First-principles data

Gd2S3-type yttrium(III) oxide by HSE06@PBE → calculated smallest direct gap 4.511 eV; vs observed: Y2O3 (bixbyite, Ia-3): band gap = 5.5 eV
Au₃Ge (I4/mcm, no. 140), at 9 GPa by r²SCAN → volume 16.9 Å³ per atom
MoSr₂O₄ (I4/mmm, no. 139), on the lattice of Sr2VO4 by TPSS → density of states within about 0.2 eV of the Fermi level 0.294 states/eV per atom
RhZrLiGe (F4̄3m, no. 216) by PBEsol → density 7.696 g/cm³, mean distance to the nearest neighbour 2.677 Å, lattice constant a 6.182 Å, mean distance from the Zr site to its 8 nearest neighbours 2.677 Å
NaInS (R3̄m, no. 166) by PET-OMat-S (machine-learned potential) (remark: without LO-TO splitting) → highest zone-center phonon 395 cm⁻¹
CrAgLiO₄ (I4̄, no. 82), on the lattice of LiAgMoO4 by DD-RSH-CAM → calculated band gap 4.44 eV
sulphur (Pm3̄m, no. 221), at 1.5 GPa by r2SCAN-L → density of states within about 0.2 eV of the Fermi level 0.474 states/eV per atom
α-trilithium antimonide by PET-MAD-S 1.6 (machine-learned potential) → volume 19.6 Å³ per atom; vs observed: volume = 19.88 Å³/atom (diffraction)
GaWNbC (Pm, no. 6) by PET-MAD-S 1.6 (machine-learned potential) → bulk modulus 196 GPa
RhNaRbF₆ (P312, no. 149) by HSE06 → volume 18.6 Å³ per atom
Ni₇Pd₂Fe₂Mn (Pmm2, no. 25) by PBEsol → longest distance from Pd to its first shell of neighbours 2.586 Å
CeNF (R3̄m, no. 166), +1.8% shear strain between [1-100] and [0001] by HSE06 → mean distance to the nearest neighbour 2.315 Å, shortest distance from F to its first shell of neighbours 2.507 Å, longest distance from F to its first shell of neighbours 2.839 Å
Hf4CB (I41md) by HSE06 → calculated band gap 0.00 eV
Pb₂ZnBeAs₄ (Ama2, no. 40) by PBEsol → volume 24.6 Å³ per atom
Sr2NiAu (P63/mmc) by HSE06 → volume 33.0 Å³ per atom
Hg₄MgSTe₄ (Imm2, no. 44) by HSE06 → calculated smallest direct gap 0.296 eV
Rh3Ni5 (I-4m2) by r²SCAN (remark: doubtful) → bulk modulus 223 GPa
Mg2SbAs3 (Cmc21) by evGW@r2SCAN → calculated smallest direct gap 1.622 eV
Y2BiO2 (I4/mmm) by PBEsol → density of states within about 0.2 eV of the Fermi level 0.120 states/eV per atom, shear modulus (Hill average) 37.91 GPa, Young's modulus (Hill average) 97.42 GPa, elastic constant C11 148.7 GPa, elastic constant C12 66.53 GPa, elastic constant C13 36.82 GPa
HfScSrBaO₆ (F4̄3m, no. 216) by BLYP → calculated band gap 0.00 eV
CV₂ (P3̄m1, no. 164), +1.2% uniaxial strain along [0001] by rMS-RPBEl → density of states within about 0.2 eV of the Fermi level 0.418 states/eV per atom, mean Fermi velocity 2.310 10⁵ m/s
CoRu₃WTi₃ (P4mm, no. 99) by PBEsol → transverse speed of sound in a polycrystal 2.994 km/s, elastic Debye temperature 415.6 K
WLiNaO₄ (I4̄, no. 82) by PBEsol → volume 16.3 Å³ per atom
Bi₂Fe (I4/mcm, no. 140), spins parallel by PBEsol → lattice constant a 6.885 Å, lattice constant c 5.614 Å, density 11.82 g/cm³, mean distance to the nearest neighbour 2.889 Å